First-principles data

- rhombohedral perovskite LaCuO₃, -1.2% uniaxial strain along [11-20]: DFT-HSE06 (remark: doubtful: the cells may differ in a second way, such as a distortion that only some of them made, so their differences needn't come from the stated change) theoretical direct band gap 0.607 eV, strain energy -34.02 meV atom⁻¹, uniaxial stress σ (positive in tension) -5.622 GPa
- Na₅F₄Br in I4/m: DFT-r2SCAN volume per atom 15 Å3/atom
- In₂Al₂PSbAs₂ in Pm: r2SCAN+SOC volume per atom 26 Å3/atom
- Na₃InI₃Cl₃ in P1: DFT-r2SCAN static εr 9
- Hf₂ZrN₂ in R3m: PET-MAD-S 1.6 (machine-learned potential) volume per atom 14 Å3/atom
- SrS₂ in I4/mcm, at 3 GPa: DFT-r2SCAN theoretical bandgap 1.7 eV [experimental value: SrS2 (C2/c): band gap 2.47 eV (nanostructure, diffuse reflectance)]
- half-Heusler LiCaP: DFT (LDA) polycrystalline Poisson's ratio ν (Hill average) 0.306, polycrystalline longitudinal elastic wave velocity vl 6.137 km s⁻¹, isotropic aggregate VS 3.247 km s⁻¹, ΘD (elastic) 388.8 K
- ordered Hf₀.₅Ti₀.₅Ga in P4/mmm: PBEsol+SOC D(E) averaged from about 0.2 eV below to about 0.2 eV above EF 0.677 states/eV per atom, average Fermi velocity 4.691 10⁵ m/s
- ZnSnO₃ in C2/m: mBEEF (remark: doubtful) directionally averaged hole effective mass (harmonic mean) 3.099 m_0
- SrNiZnAl₂ in I4mm, on the lattice of SrPtZnAl2: HSEsol lowest ω_opt(Γ) (< 0 if imaginary) 106.7 cm^-1
- MgZn₆Se₇ in R3m: DFT-HSE06 theoretical direct band gap 2.490 eV
- Ba2ScVO6 in Fm-3m: DFT-HSE06 (remark: doubtful) directionally averaged hole effective mass (harmonic mean) 1.456 m_0
- InAl₃N₂As₂ in Cm: HSEsol theoretical bandgap 0.0 eV
- AgCl in P63/mmc: PET-OMAD-S (machine-learned potential) (remark: without LO-TO splitting) highest-frequency Γ mode without LO–TO splitting 229 cm^-1 [experimental value: AgCl (Fm-3m): highest zone-centre phonon 105 cm⁻¹ (290 K, far-infrared reflection)]
- BaHOBr in P63mc: DFT-r2SCAN static εr 7
- CaMgS₂ in P4/mmm: DFT-HSE06 theoretical bandgap 3.2 eV
- Ga2Al2BP5 in R3m: GFN1-xTB (tight binding) Hill shear modulus 39.59 GPa, E_Hill 102.1 GPa, elastic modulus C11 132.8 GPa, elastic modulus C12 59.64 GPa, elastic modulus C13 43.99 GPa, elastic modulus C33 167.1 GPa
- Al₃B₂As₅ in R3m: PBE0+SOC theoretical bandgap 1.8 eV
- SrAg₂Zn in R3̄m: MACE-MPA-0 (machine-learned potential) volume per atom 25 Å3/atom
- LuNiF₆ in R3̄, on the lattice of LuRhF6: PET-OMat-S (machine-learned potential) lowest ω_opt(Γ) (< 0 if imaginary) 67.24 cm^-1
- MgCdSTe in P3m1, +1% uniaxial strain along [0001]: DFT-HSE06 average lateral strain -0.303 %
- VMoIrAu in Pmmm: HSEsol (remark: without LO-TO splitting) highest-frequency Γ mode without LO–TO splitting 229 cm^-1
- Ni3CuSn2 in P6/mmm: N12 formation enthalpy -0.1 eV/atom
- Ag2ZnO4 in I41/a: HISS theoretical bandgap 2.7 eV